DFT results

Calculations on gallium at the silicon position (site 4 of 4) in GeN8Si4Sn (P1) (1 in 8) with GGA-PBEsol yield a total magnetization of the cell of 0.999 Bohr magnetons and a maximum spin magnetic moment on a single atom of 0.119 Bohr magnetons. With PBE+D3(BJ), we obtain for the (11-20) surface of SiPb (P63mc) (8.8 Å film) a calculated direct gap Eg,dir of 0.645 eV. Calculations on CdO2Zn (Cmmm) with LDA yield a bulk modulus B of 128 GPa. With GGA-PBE, we obtain for chlorine at the oxygen position (site 1 of 2) in BaO3Zr (P4/mmm) (under +1.5% of biaxial strain in the (001) plane, 5.56% Cl) (remark: doubtful) a total magnetization of the cell of 0.210 Bohr magnetons and a maximum spin magnetic moment on a single atom of 0.028 Bohr magnetons. Calculations on a (100) slab of ferroelectric NNaO2 (7.1 Å film) with r²SCAN yield an ionisation energy of 5.85 eV. Calculations on a (10-10) slab of Pt2Si (P-62m) (16.9 Å film) with GGA-PBEsol yield an average DOS within approximately ±0.2 eV of the Fermi level of 0.235 states/eV per atom. In the lab, AlKO4Si (P31c) shows a = 5.16, c = 8.71 Å (trigonal kalsilite, stuffed tridymite type, diffraction). Calculations on trigonal kalsilite (AlKO4Si) with r²SCAN yield an a-axis length of 5.151 Å and a c lattice constant of 8.776 Å. With LDA, we obtain for OPb2S (Pmc21) (remark: doubtful: it includes the strain energy of another functional's geometry) a heat of formation of -0.78 eV/atom. Calculations on TiPdSi2 (P21/m) with LDA (remark: doubtful: it includes the strain energy of another functional's geometry) yield a heat of formation of -0.54 eV/atom. Calculations on Ni3Tc (Pm-3m) with MACE-MPA-0 (machine-learned potential) yield a bulk modulus B of 197 GPa. With WC, we obtain for a (100) slab of CoFeNi (I4mm) (6.1 Å film) (remark: doubtful: it includes the strain energy of another functional's geometry) a γ_surf of 3.10 J/m2. With Stillinger-Weber (force field), we obtain for HgZnSe2 (P3m1) an average volume per atom of 25.3 A^3/atom.